First-principles data

Calculations on Cd2Hg2ZnS5 in Cm with revPBE0 yield a calculated bandgap energy of 2.1 eV.
Calculations on orthorhombic beryllium silicon nitride in Pna2$_1$ (-0.8% equibiaxial strain in (001)) with r²SCAN yield a calculated bandgap energy of 5.7 eV.
Calculations on GaPdRhMg in F$\bar{4}$3m with PBEsol yield a calculated bandgap energy of 0.0 eV.
With PBEsol, we obtain for In$_2$PdHf in P4/mmm a calculated bandgap energy of 0.0 eV.
In the lab, unstrained ZrSiO4 (phase not stated) shows a band gap of 6.5 eV. With HSE06, we obtain for scheelite-type zirconium silicate (biaxially strained by +2.4% in the (001) plane, cell otherwise fixed) a calculated bandgap energy of 5.8 eV.
With PBE0, we obtain for CsHSe in Pm a calculated bandgap energy of 4.1 eV.
With HSE06, we obtain for NiCaBa in P2$_1$/m (uniaxially strained by -2% along [100]) a calculated bandgap energy of 0.0 eV.
With B3PW91, we obtain for Ge$_5$Si in I$\bar{4}$m2 (-0.8% equibiaxial strain in (001)) (remark: doubtful: the k-mesh, or the interpolation on it, may be too coarse) a calculated bandgap energy of 1.4 eV.
Calculations on C3IN in P21/m with DD-r2SCANH yield a calculated bandgap energy of 5.6 eV.
With M11-L, we obtain for Sr$_3$GeO$_5$ in P$\bar{4}$3m (at 5 GPa) a calculated bandgap energy of 2.9 eV.
With r2SCAN+SOC, we obtain for Ag$_2$Rh$_3$Sb in P$\bar{3}$m1 (biaxially strained by +2.4% in the (0001) plane, cell otherwise fixed) a calculated bandgap energy of 0.0 eV.
With LDA (VWN), we obtain for CdHg5S4Te2 in P3m1 a calculated bandgap energy of 0.0 eV.
With HSE06, we obtain for ordered Rb$_{0.5}$Na$_{0.5}$Mg$_{0.75}$Zn$_{0.25}$As in Fmm2 a calculated bandgap energy of 1.2 eV.
With vdW-DF-cx, we obtain for ordered La$_2$Ti$_2$Si$_{0.5}$Ge$_{0.5}$O$_9$ in Cm a calculated bandgap energy of 2.8 eV.
Calculations on Rb2TlPO4 in Imm2 with evGW@r2SCAN yield a calculated bandgap energy of 6.5 eV.
Calculations on bismuth oxysulfide in Pnnm with RS-DDH yield a calculated bandgap energy of 1.5 eV.
With LDA, we obtain for tin ditelluride in P$\bar{3}$m1 a calculated bandgap energy of 0.0 eV.
With MVS, we obtain for AlYN$_2$ in P3m1 (uniaxially strained by +1.5% along [1$\bar{1}$00]) a calculated bandgap energy of 2.5 eV.
With r²SCAN, we obtain for Al$_2$In$_6$N$_5$As$_3$ in Cm a calculated bandgap energy of 0.0 eV.
With HSE06, we obtain for ordered ZnSn$_{0.5}$Ge$_{0.5}$N$_2$ in I$\bar{4}$ (uniaxially strained by -1% along [001]) a calculated bandgap energy of 2.0 eV.
Calculations on molybdenum dinitride in P$\bar{6}$m2 (-3% equibiaxial strain in (0001)) with B1WC yield a calculated bandgap energy of 1.8 eV.
With DD-r2SCANH, we obtain for RhRbCs$_2$Cl$_6$ in Fm$\bar{3}$m (+3% shear, axes [110] and [001]) a calculated bandgap energy of 5.5 eV.
Calculations on NaLaVO4 in P4/nmm (-1.5% uniaxial strain along [001]) with PBEsol (remark: not the ground state) yield a calculated bandgap energy of 0.0 eV.
Calculations on ordered CdSiAs$_{0.5}$P$_{1.5}$ in C2 (keeping the Cd$_2$Ge$_2$AsP$_3$ lattice) with evGW@r2SCAN yield a calculated bandgap energy of 2.1 eV.
With rev-vdW-DF2, we obtain for ordered Al$_{0.8}$In$_{0.2}$P$_{0.8}$Sb$_{0.2}$ in I$\bar{4}$ a calculated bandgap energy of 1.6 eV.
Calculations on CoZr$_5$ in P4/mmm with LDA (VWN) yield a calculated bandgap energy of 0.0 eV.
Calculations on ordered In$_{0.6}$Al$_{0.4}$P$_{0.6}$As$_{0.4}$ in Imm2 (-1% equibiaxial strain in (001)) with WC yield a calculated bandgap energy of 0.8 eV.
Calculations on AlKF$_2$Cl$_2$ in P4/mmm with HSE06 yield a calculated bandgap energy of 6.7 eV.
Calculations on CoCaF$_6$ in R$\bar{3}$m (keeping the BaCoF$_6$ lattice) with WC yield a calculated bandgap energy of 0.0 eV.
Calculations on Al$_3$Pt$_2$ in I4/mmm with MS2 yield a calculated bandgap energy of 0.0 eV.
In the lab, unstrained InNi3 (P63/mmc) shows a band gap of 0 eV (a metal, no gap). With HSE06, we obtain for L12 InNi$_3$ (uniaxially strained by -1.2% along [001]) a calculated bandgap energy of 0.0 eV.
As measured, unstrained CdS (P63mc) has a band gap of 2.4 eV (295 K). Calculations on B1 cadmium sulfide (uniaxially strained by -0.5% along [110]) with N12 yield a calculated bandgap energy of 0.4 eV.